Simulation summary

Crystal  Space group  System  Functional  Remark  Result  experiment
CdHgMgSe4Zn  Pm, No. 6  superlattice period 2 + 2  PET-OMAD-S (machine-learned potential)  -  ΔH_f -0.65 eV/atom  -
Ru3Sb2Ti2  R3m, No. 160  -  BLYP  -  calculated energy band gap 0.39 eV  -
Cd2Mg2S4SeTeZn2  Cm, No. 8  superlattice period 1 + 1  DFT (r2SCAN)  -  calculated energy band gap 1.32 eV  -
AgIn4Ni  P4/mbm, No. 127  superlattice period 2 + 2  DFT-PBEsol  -  ΔH_f -0.09 eV/atom  -
HfSSe  -  sheet, two monolayers in the same orientation, selenium above hafnium  DFT (LDA)  -  binding energy per unit area between the two layers 0.153 J m⁻²  -
Ca2Pb2AsP  P4mm  -  mBEEF  -  density of states N(E) averaged over approximately E_F ± 0.4 eV 0.228 states/eV per atom  -
AsBiHg  R3m, No. 160  -  PET-OMAD-S (machine-learned potential)  -  bulk modulus 25 GPa  -
Al2Co3Ga2Mn  P4mm, No. 99  superlattice period 2 + 2  BEEF-vdW  -  calculated energy band gap 0.00 eV  -
Zn4S2SeTe  I-4  -  DFT-PBEsol  -  hole effective mass m_h* harmonically averaged over directions 0.305 m₀; median of the optical transition energies 5.239 eV  -
Ge2IrRh  P21/c, No. 14  superlattice period 2 + 2  PET-MAD-S 1.6 (machine-learned potential)  -  volume per atom 15.5 Å³/atom  -
CsAuHgTeSe  Aem2  1 + 1 superlattice  hybrid DFT (HSE06)  -  calculated energy band gap 1.89 eV  -
alpha-silver gallate  -  -  hybrid DFT (HSE06)  -  electron effective mass 0.36 m₀  -
L12 FePt3  Pm-3m, No. 221  -  RPA@PBEsol  not the ground state; doubtful: it includes the strain energy of another functional's geometry  ΔH_f -0.30 eV/atom  formation enthalpy = -82.78 kJ/mol (high-temperature direct synthesis calorimetry)
Ge2SeTe  -  sheet  LDA (VWN)  -  calculated energy band gap 0.59 eV  -
AuSc  Pmma, No. 51  -  hybrid DFT (HSE06)  -  bulk modulus 112 GPa  -
Au3BiInSb  Cmme, No. 67  superlattice period 2 + 2  DFT-PBEsol  -  density of states N(E) averaged over approximately E_F ± 0.4 eV 0.450 states/eV per atom  -